Formula; Space group; Case; measured; Functional; Remark; Result
Sn3Ge2Si; #156; -; -; GGA-PBEsol; -; elastic Debye temperature 250.3 K
W2Ti; #164; (11-20) face, 6.7 Å thick; -; GGA-PBEsol; -; density of states within about 0.2 eV of the Fermi level 1.146 states/eV per atom
Au2Ti; #139; (001) face, 12.7 Å thick; -; GGA-PBE; doubtful; work function 4.9 eV
zincblende GaAs; -; (110) face, 22.0 Å thick; electron affinity 4 eV ((110) face, disordered oxygen-covered surface, in UHV); DFT-LDA; -; electron affinity 4.4 eV
NbSTe; #160; 2D slab, 1 monolayer; -; rSCAN; -; density of states within about 0.2 eV of the Fermi level 1.090 states/eV per atom
Al2CuTi; #123; -; -; GGA-PBEsol; -; "lattice constant a 2.852 Å; lattice constant c 7.054 Å"
YPtBi; F-43m; -; -; GGA-PBEsol; doubtful: it includes the strain energy of another functional's geometry; formation energy -1.0 eV/atom
TaYO4; #119; (100) face, 4.0 Å thick; -; GGA-PBE; -; ionization energy 7.0 eV
SnSeTe; -; 2D slab; -; GGA-PBEsol; -; density of states within about 0.4 eV of the Fermi level 0.303 states/eV per atom
MoTaN2; #156; C-on-N substitution (site 4 of 4), C doping level: 25%; -; SCAN; doubtful: the average over energy may be far from the value at the Fermi level itself, and can even change the other way; density of states within about 0.4 eV of the Fermi level 0.363 states/eV per atom
Al2O3; R-3; -; Al2O3 (R-3c): volume 8.50 Å³/atom (diffraction); GGA-PBEsol; -; volume 9 Å³/atom
NbCoTe2; -; Ni substituting for Co in a sheet, 1 in 8; -; revPBE; -; computed gap between filled and empty levels 0.000 eV